Simulation summary

formula & space group & system & lab value & theory & remark & result \\
\hline
OsReO$_6$ & - & ultrathin sheet, both in-plane lattice constants changed by +1.6% & - & PET-OMat-S (machine-learned potential) & - & E$_{strained}$ − E$_{unstrained}$ 8.435 meV/atom; average in-plane stress (tensile positive) 4.553 N/m \\
wolframite-type gallium orthotantalate & - & (001) biaxial strain, ε = +1% & GaTaO4 (P2/c): a = 4.593, b = 5.569, c = 4.965 Å (298 K, synchrotron powder XRD, on the paper's own axes) & HSE06 & - & a-axis length 4.642 angstrom; b-axis lattice constant 5.628 angstrom; unit-cell parameter c 4.924 angstrom; density 8.124 g cm⁻³; nearest-neighbor distance averaged over all atoms 1.933 angstrom; shortest Ga–X distance (X in the first shell) 1.963 angstrom \\
Li$_2$ZnGeTe$_4$ & I-42m, No. 121 & - & - & PBEsol & - & volume per atom 28.7 Å3/atom \\
BaEuIrZn$_6$ & P3m1, No. 156 & - & - & PET-OMat-S (machine-learned potential) & doubtful: it relaxed to a cell whose proportions differ from the given one's by over 8% & volume per atom 21.1 Å3/atom \\
K$_2$CdSiTe$_4$ & Fmm2, No. 42 & - & - & LDA & - & effective mass of electrons 0.48 m₀ \\
Sr$_2$Pd$_3$ZnGa$_4$ & P-4m2, No. 115 & lattice fixed to that of Sr$_2$Au$_3$ZnGa$_4$ & - & PET-OMat-S (machine-learned potential) & - & elastic constant C$_{44}$ 4.96 GPa; ν$_{VRH}$ 0.414; polycrystalline longitudinal sound velocity 3.167 km s⁻¹; v$_t$ (polycrystal) 1.216 km s⁻¹; Debye temperature from elastic constants 146.7 K \\
TaB$_2$ (tantalum diboride) & R-3m, No. 166 & - & TaB2 (hexagonal, P6/mmm): formation enthalpy = -52 kcal/mol & r2SCAN & - & formation energy -0.69 eV atom⁻¹ \\
PtS (platinous sulfide) & P4$_2$/m, No. 84 & - & PtS (tetragonal, B17, P42/mmc): band gap = 0.64 eV (polycrystal, thermal gap, p-type) & LDA & doubtful: the gap is so narrow that the bands may be crossed or inverted & calculated band gap E$_g$ 0.13 eV \\
ordered Ge$_{0.5}$Si$_{2.5}$N$_4$ & F-43m, No. 216 & - & - & GLLB-SC & - & effective mass of electrons 0.40 m₀ \\
Zr$_4$W & I4/m, No. 87 & - & - & PBEsol & - & lowest zone-centre optic mode frequency (negative when imaginary) 93.46 cm-1 \\
NaIn4I5 & R-3m & +3.6% biaxial strain in the (0001) plane & - & PET-OMat-S (machine-learned potential) & - & volume per atom 42.9 Å3/atom \\
EuAg2GeSi & I4mm & - & - & PET-OMat-S (machine-learned potential) & - & bulk modulus 69 GPa \\
CuGeF6 & P-1 & - & - & WC & - & calculated band gap E$_g$ 0.22 eV \\
Cd$_6$S$_5$Te & R3, No. 146 & - & - & PBEsol & - & volume per atom 26.2 Å3/atom \\
rosiaite-type nickel(II) antimonate & P-31m, No. 162 & at 6 GPa & - & r2SCAN & - & volumetric change -3.790 % \\
Ti$_4$MoRh$_3$ & P4/mmm, No. 123 & - & - & r2SCAN & - & density 8.241 g cm⁻³; nearest-neighbor distance averaged over all atoms 2.660 angstrom; a-axis length 3.131 angstrom; unit-cell parameter c 12.26 angstrom; average distance from the Rh site to its 14 nearest neighbors 2.870 angstrom \\